First-principles data

[r2SCAN+rVV10] Ba2AgGaS4 in P21/c, #14: hydrostatic bulk modulus = 48.2 GPa
[r2SCAN] BaCaTiO4 in P21/m, #11: hydrostatic bulk modulus = 54.8 GPa
[r2SCAN+rVV10] Ba2RhN in I-42d, #122: hydrostatic bulk modulus = 39.0 GPa
[r2SCAN+rVV10] In2SeS2 in I41md: hydrostatic bulk modulus = 20.4 GPa
[r2SCAN+rVV10] plumboselite (Pb3O2(SeO3)): hydrostatic bulk modulus = 37.5 GPa
[r2SCAN] CaMg3Ta2N6 in C2/m: hydrostatic bulk modulus = 113 GPa
[r2SCAN+rVV10] Sr3InAs3 in Pnma: hydrostatic bulk modulus = 41.6 GPa
[r2SCAN+rVV10] InSnTe3 in P-31m: hydrostatic bulk modulus = 21.7 GPa
[r2SCAN+rVV10] C12H13F3N2O5 in P1, #1: hydrostatic bulk modulus = 15.4 GPa
[r2SCAN] PON in Cc, #9: hydrostatic bulk modulus = 54.7 GPa [measured: PON (alloy, I-42d): bulk modulus = 71 GPa (X-ray diffraction in a diamond anvil cell to 48 GPa)]
[r2SCAN] PtGeAs in P21/c, #14: hydrostatic bulk modulus = 136 GPa
[r2SCAN] Sr10Nb5O14N5 in C2/m, #12: hydrostatic bulk modulus = 127 GPa
[r2SCAN] TlCdZrF7 in Cmcm: hydrostatic bulk modulus = 64.3 GPa
[r2SCAN+rVV10] Bi2SnS4 in Pnma, #62: hydrostatic bulk modulus = 33.9 GPa
[r2SCAN+rVV10] Ca4GaN in Cmcm: hydrostatic bulk modulus = 30.7 GPa
[r2SCAN+rVV10] Ba2ZnGa in R3m, #160: hydrostatic bulk modulus = 14.8 GPa